DFT results

At the r2SCAN, with HSE06's ε∞ level, CdMnSn2O6 (cadmium manganese tin oxide) (#146) shows a highest optical phonon frequency for q → 0 including the nonanalytic term of 639 cm^-1 and a birefringence in the static limit of 0.388.

At the r2SCAN level, Zr2V3Ni (P63/mmc) shows an atomic volume of 15.9 A^3/atom.

According to r2SCAN, Mn5PdS8 (F-43m) has a maximum local magnetic moment of 3.96 μ_B, a magnetization of 0.41 T, a magnitude of the spin polarisation of the Fermi-level density of states of 91 % and an energy change from FM to the most stable non-FM ordering of -25 meV per magnetic atom.

At the r2SCAN+rVV10 level, CdIn4Sb4Se (#160) shows a magnetic moment of 0.00 Bohr magnetons per atom.

According to HSE06, MgTeO4 (P2/c) has an atomic volume of 11.0 A^3/atom.

According to PBEsol, the Dy-Au-In compound DyAuIn (#189) has an atomic volume of 22.0 A^3/atom. As measured, DyAuIn (P-62m) has a volume of 22.18 Å³/atom (diffraction).

According to HSEsol, ordered ZnTe0.5S0.5 (#122) has a calculated band gap of 2.48 eV. In the lab, ZnTe0.5S0.5 (alloy) shows a band gap of 2.36 eV.

According to r2SCAN, Fe2Sc2Te5 (iron scandium telluride) (#36) has a ρ of 6.36 g/cm3, an energy above the convex hull of competing phases of 200 meV/atom, a cohesive energy (E_coh) of 3.85 eV per atom and a total DOS at the Fermi energy of 0.14 per eV per atom.

At the r2SCAN level, the Ba-Pt compound Ba2Pt (#166) shows a modulus of elasticity in shear of 7 GPa and a Young modulus of 17 GPa.

According to Boltzmann equation in r2SCAN, Cu2ZnIn2S5 (copper zinc indium sulfide) (#20) (temperature: 300) has a r2SCAN direction-averaged lattice thermal conductivity κL at 300 K of 7.4 W m-1 K-1, a minimum over directions of the lattice thermal conductivity κl at 300 K from r2SCAN Boltzmann transport of 6.90 W m-1 K-1, an anisotropy factor κ_lat(max)/κ_lat(min) at T = 300 K from the BTE with the r2SCAN meta-GGA of 1.12, a mean fractional phonon linewidth at T = 300 K from r²SCAN Boltzmann transport calculations of 1.94 % and a coherence fraction κC/(κP + κC) at 300 K from r2SCAN BTE calculations of 2.94 %.

According to HSE06, CuAuTeSe3 (#11) has a magnetic moment of 0.00 Bohr magnetons per atom.

At the r2SCAN+U level, Cu2FeO2(BO3) ludwigite shows an E_form of -1.57 eV per atom.

At the r2SCAN+rVV10 level, KLiS (potassium lithium sulfide) (#129) shows a magnetic moment of 0.00 Bohr magnetons per atom.

According to r2SCAN, KYCu2P2 (P-3m1) has a r2SCAN electron-phonon resistivity at 300 K in the lowest-resistivity direction, including any SOC correction of 43.79 μΩ cm.

According to full matrix elements in PBEsol, on HSE06's bands, LiCd2InSe4 (Cm) has a mobility of holes computed using the full matrix elements of 40 cm2/V·s.

At the r2SCAN level, the (001) surface of Cs2Zn3S4 (Ibam) shows an ionization energy of 2.65 eV.

According to r2SCAN+rVV10, the (110) surface of AgMg2InTe4 (I-42m) has an E_surf of 0.43 J/m2.

According to r2SCAN+rVV10, Hf3AlN (hafnium aluminum nitride) (#63) has a ρ0λ of 15.5 10⁻¹⁶ Ω m², a ρ0λ along the optimal transport axis of 8.2 10⁻¹⁶ Ω m², a ρ0λ along the worst transport axis of 56.5 10⁻¹⁶ Ω m² and a signed spin polarisation of the current (majority +, minority −) of 0.00 %.

According to r2SCAN, the (001) surface of RbAu3In4 (P4/mmm) has an E_surf of 0.43 J/m2.

At the Boltzmann equation in the hybrid HSE06+D3 level, CdZnSn2As4 (I-4) (temperature: 300) shows an average lattice thermal conductivity at 300 K from the Boltzmann transport equation (HSE06) of 11.35 W m-1 K-1, a lowest principal lattice thermal conductivity (LTC) at 300 K from an HSE06 phonon BTE calculation of 11.15 W m-1 K-1, a ratio of largest to smallest principal lattice thermal conductivity at 300 K from the phonon Boltzmann equation at the HSE06 level of 1.03, a mean relative phonon linewidth at 300 K (BTE, HSE06) of 1.12 % and an off-diagonal fraction κOD/κL at 300 K from phonon Boltzmann transport at the HSE06 level of 0.84 %.

At the r2SCAN level, Ca12Be17O29 (calcium beryllium oxide) (#216) shows a modulus of elasticity in shear of 66 GPa and a Young modulus of 166 GPa.

According to optB88-vdW, Th2SI2 (#166) has a ρ of 7.71 g/cm3, an energy above the convex hull of competing phases of -10 meV/atom and a total DOS at the Fermi energy of 0.53 per eV per atom.

According to r2SCAN, CaAg2Ge2 (calcium silver germanide) (#139) has a √⟨v_F²⟩ of 9.31 10⁵ m/s, an unscreened plasma frequency along a of 4.97 eV, an unscreened plasma frequency along b of 4.97 eV and a c-axis plasma frequency of 6.28 eV.

At the r2SCAN level, the Ti-Zn-Al compound TiZnAl2 (#123) shows a r2SCAN electron-phonon resistivity at 300 K in the lowest-resistivity direction, including any SOC correction of 5.96 μΩ cm.